Simulation summary

| crystal | space group | system | theory | remark | result | measured |
|---|---|---|---|---|---|---|
| Ge2CO6 | C222 | under 2.5 GPa pressure | AM05 | doubtful | hole effective mass mh* harmonically averaged over directions 2.886 m0 | - |
| HfZrNbN3 | P3m1 | - | GGA-PBE | - | lattice parameter a 3.204 Å; lattice parameter c 7.805 Å; mass per unit volume 9.681 g cm⁻³; average nearest-neighbor distance 2.241 Å; minimum distance from N to its nearest neighbors 2.230 Å; longest N–X distance (X = first-shell neighbor) 2.319 Å | - |
| WMoIrPt | Pmm2 | - | MACE-MPA-0 (machine-learned potential) | - | atomic volume 15.1 Å3/atom | - |
| demicheleite-(Cl) (bismuth sulfide chloride) | Pnma | -4.5% [010] uniaxial strain | DFT-LDA | - | calculated band gap 1.81 eV | unstrained BiSCl (SbSI type, Pnma): band gap 1.89 eV |
| cubic calcium titanium oxide | - | - | PET-OMat-S+D3(BJ) (machine-learned potential) | - | lowest zone-centre optic mode frequency (negative when imaginary) -130.1 cm⁻¹ | - |
| LiNbO3-type magnesium metatitanate | R3c | - | SCAN | doubtful: it includes the strain energy of another functional's geometry | ΔEf -3.31 eV atom⁻¹ | MgTiO3 (R-3): formation enthalpy -1571.1 kJ/mol (298 K) |
| h-BN | P63/mmc | - | HSE | - | calculated band gap 4.82 eV | band gap 6.0 eV (hexagonal (α-BN), approximate) |
| Rh5Re3 | Pmm2 | - | DFT-LDA | - | calculated band gap 0.00 eV | - |
| ruthenium diboride | Pmmn | +2% [001] uniaxial strain | AM05 | - | average DOS within approximately ±0.2 eV of the Fermi level 0.218 states/eV per atom | - |
| Heusler SnNiCu2 | - | - | LAK | - | average DOS within approximately ±0.2 eV of the Fermi level 0.403 states/eV per atom; mean carrier speed at the Fermi energy 7.971 10⁵ m/s | - |
| Sb2VMoO8 | Pc | - | PBE+U | - | net magnetization 0.25 Bohr magnetons per atom | - |
| beta-quartz silicon dioxide | - | -3.6% [1-100] uniaxial strain | PW91 | - | calculated direct band gap 5.961 eV | unstrained SiO2 (P42/mnm): optical gap 8.75 eV (single crystal, 290 K, optical absorption threshold) |
| anti-CdCl2-type cesium monoxide | - | (0001) plane strained biaxially by +1.2% | PET-MAD-S 1.6 (machine-learned potential) | doubtful: it relaxed to a cell whose proportions differ from the given one's by over 8%; without LO-TO splitting | highest optical phonon frequency at Γ 257 cm⁻¹ | - |
| Hg3Mg2SeTe4 | Imm2 | - | PET-MAD-S 1.6 (machine-learned potential) | - | ΔEf -0.56 eV atom⁻¹ | - |
| BFN | P4/mmm | - | CHGNet 0.3.0 (machine-learned potential) | - | Voigt–Reuss–Hill shear modulus 62.32 GPa; aggregate Young's modulus Y (VRH) 161.1 GPa; elastic tensor component C11 247.8 GPa; elastic tensor component C12 90.44 GPa; elastic tensor component C13 82.95 GPa; elastic tensor component C33 176.0 GPa | - |
| zinc-blende SiGe | - | (001) plane strained biaxially by -1% | GGA-PBEsol | - | lowest zone-centre optic mode frequency (negative when imaginary) 411.4 cm⁻¹ | - |